Computed values

HSE06@PBE run on MoWSSe₃ (#31), sheet, thickness of 4 layers finished: calculated smallest direct gap = 1.216 eV
HSE06@PBE run on gallium aluminum oxide GaAlO₃ (#161), (112̄0) slab, 7.3 Å thick film finished: calculated smallest direct gap = 3.955 eV [measured: GaAlO3 (alloy, R-3c): band gap 6.45 eV (film, XPS energy-loss onset)]
HSE06@PBE run on wurtzite ZnSe(101̄0) surface, 3.5 Å thick film finished: calculated smallest direct gap = 3.327 eV [measured: bulk ZnSe (wurtzite, P63mc): band gap 2.8 eV]
HSE06@PBE run on alpha-CsCl(110) surface (#221), 17.3 Å thick film finished: calculated smallest direct gap = 5.676 eV [measured: bulk CsCl (Pm-3m): band gap 8.3 eV]
LDA run on AlIn₂As₂Sb(100) surface (#44), 8.5 Å thick film finished: calculated smallest direct gap = 0.943 eV
PBE0@PBE run on CdZnSSe (P3m1) finished: calculated smallest direct gap = 2.714 eV [measured: Cd0.5Zn0.5S0.5Se0.5 (wurtzite, P63mc): band gap 2.43 eV (film, 300 K, optical transmission)]
PBE run on GaInPSb(112̄0) surface (#156), 8.4 Å thick film finished: calculated smallest direct gap = 1.257 eV
HSE06 run on wurtzite MgO (P63mc), (10-10) surface, 5.7 Å film finished: calculated smallest direct gap = 4.510 eV [measured: bulk MgO (rock-salt, Fm-3m): band gap 8.0 eV (approximate value)]
HSE06@PBE run on orthorhombic perovskite ZnNaF₃(001) surface, 10.8 Å thick film finished: calculated smallest direct gap = 6.184 eV
HSE06@PBE run on In2SeS (P63mc), sheet, 1 layer finished: calculated smallest direct gap = 2.526 eV
AM05 run on Ge₂Sb₂Te₅(010) surface (#8), 6.0 Å thick film finished: calculated smallest direct gap = 0.722 eV [measured: bulk Ge2Sb2Te5 (hexagonal, P-3m1): optical gap 0.5 eV]
HSE06 run on α-cristobalite-like CO₂ (#92) finished: calculated smallest direct gap = 9.066 eV